Within LDA, ordered WSe1.25Te0.75 in P3m1 (-1.5% equibiaxial strain in (0001)) is found to have a computed band-gap energy of 0.28 eV.

strontium hafnium oxide in R3m was studied in PET-OMAD-S (machine-learned potential), where its average volume per atom equals 13.8 Å³/atom.

GeBi4Te7 in P-3m1 was studied in PW91, where its computed smallest valence-to-conduction band gap at the same k-point equals 0.435 eV. In experiments on GeBi4Te7 (P-3m1), the band gap is 0.17 eV (layered, alternating Bi2Te3 quintuple and GeBi2Te4 septuple layers, PbBi4Te7 type, single crystal, 23 K, ARPES).

Within PBE, ScGe2NbO6 in Amm2 is found to have a computed smallest valence-to-conduction band gap at the same k-point of 2.947 eV.

Within PBEsol, ZnSiN2 in P3m1 (+1.5% biaxial strain in the (0001) plane) is found to have a lowest optical phonon frequency at Γ (imaginary shown as negative) of 163.8 cm-1.

Within HSE06, aluminium tantalate in P-4m2 is found to have a computed band-gap energy of 4.53 eV.

Within r2SCAN, Tl2OsBr6 in Fm-3m is found to have an electronic density of states near the Fermi level (within about 0.2 eV) of 0.539 states/eV per atom, a degree of spin polarisation around E_F of -100 % and a maximum local spin moment of 1.216 μ_B.

ordered K0.5Li0.5Te in P63/mmc was studied in PBEsol, where its ρ equals 3.704 g/cm^3, its ⟨d_NN⟩ equals 3.010 Å, its lattice parameter along the a axis equals 4.878 Å, its cell parameter along the c axis equals 13.10 Å and its average distance from the Te site to the atoms in its nearest-neighbour shell equals 2.754 Å.

Within SevenNet-l3i5 (machine-learned potential), TiMo6 in Fmmm is found to have a lowest optical phonon frequency at Γ (imaginary shown as negative) of 33.74 cm-1.

gallium orthovanadate in Cmmm (5 GPa) was studied in PBEsol, where its harmonic average of the effective mass of holes over crystal directions equals 1.712 m₀.

Within r2SCAN, tantalum monoarsenide in I41md (+1.5% equibiaxial strain in (110)) is found to have an E_strained − E_unstrained of 9.897 meV/atom and an average in-plane normal stress (+ tensile, − compressive) of 5.857 GPa.

Within SevenNet-l3i5 (machine-learned potential), Sc6BiSb in P-6m2 is found to have a VRH shear modulus G of 22.15 GPa, a modulus of elasticity (Hill average) of 60.17 GPa, a single-crystal elastic constant C11 of 99.13 GPa, a single-crystal elastic constant C12 of 61.67 GPa, a single-crystal elastic constant C13 of 51.82 GPa and a single-crystal elastic constant C33 of 108.5 GPa.

Within vdW-DF2, a two-dimensional structure of ordered Sc2S1.5Se1.5 is found to have a computed band-gap energy of 1.70 eV.

Within AM05, Rb12IClBr10 in C2/m (remark: doubtful) is found to have a harmonic average of the effective mass of holes over crystal directions of 1.305 m₀.

ScSbSe2Te in R3m was studied in optB88-vdW, where its harmonic average of the effective mass of holes over crystal directions equals 0.263 m₀, its VRH shear modulus G equals 21.98 GPa, its modulus of elasticity (Hill average) equals 54.87 GPa, its single-crystal elastic constant C11 equals 81.51 GPa and its single-crystal elastic constant C12 equals 24.94 GPa.

B1 lead sulphide (starting from the Pmmn structure) was studied in PBEsol, where its VRH shear modulus G equals 33.16 GPa, its modulus of elasticity (Hill average) equals 84.06 GPa, its single-crystal elastic constant C11 equals 148.9 GPa, its single-crystal elastic constant C12 equals 15.98 GPa, its single-crystal elastic constant C44 equals 19.96 GPa and its relative energy (rocksalt phase = 0) equals -0.59 meV/atom. Experiment gives it a shear modulus of 33 GPa (cubic, polycrystal, 293 K), a Young's modulus of 70.2 GPa (rock salt, ultrasonic sound velocity), a C11 of 127 GPa (rock salt, 300 K), a C12 of 29.8 GPa (cubic) and a C44 of 25 GPa (galena, single crystal, 298 K).

HfWN2 in P-6m2 was studied in MACE-MPA-0 (machine-learned potential), where its average volume per atom equals 13.2 Å³/atom.

Within PBEsol, Pb2InNbO6 in P4/mmm is found to have an E_form of -1.79 eV/atom.

PdAu in R-3m was studied in PBEsol, where its lattice parameter along the a axis equals 2.820 Å, its cell parameter along the c axis equals 13.71 Å, its ρ equals 16.00 g/cm^3, its ⟨d_NN⟩ equals 2.806 Å, its smallest first-neighbour distance of palladium equals 2.806 Å and its d_max from Pd to its first coordination shell equals 2.820 Å.

Within PBEsol, CsCl-type ruthenium monoaluminide is found to have a compression modulus of 220 GPa. When RuAl (Pm-3m) is measured, the bulk modulus is 208 GPa (polycrystal, experimental column of Table 8).

lanthanum orthoniobate in Pmc21 was studied in PBE, where its ρ equals 5.838 g/cm^3, its ⟨d_NN⟩ equals 2.050 Å, its lattice parameter along the a axis equals 5.483 Å, its unit-cell edge length b equals 5.583 Å, its cell parameter along the c axis equals 5.497 Å and its mean distance d_avg of the 7 nearest atoms from the La site equals 2.511 Å. Experimentally, LaNbO4 (monoclinic, C2/c) has a density of 5.906 g/cm³ (powder, X-ray density, XRD unit cell).

Within LDA, WGeSiS6 in P2 (remark: doubtful: it includes the strain energy of another functional's geometry) is found to have an E_form of -0.20 eV/atom.

Within PBEsol, aluminium oxide in R-3 (under +4.5% shear between [1-100] and [0001]) is found to have a ⟨d_NN⟩ of 1.854 Å, a smallest first-neighbour distance of oxygen of 1.840 Å and a d_max from O to its first coordination shell of 2.039 Å.

Within HSE06@PBE, Rb2AgInCl6 double perovskite is found to have a computed smallest valence-to-conduction band gap at the same k-point of 2.233 eV.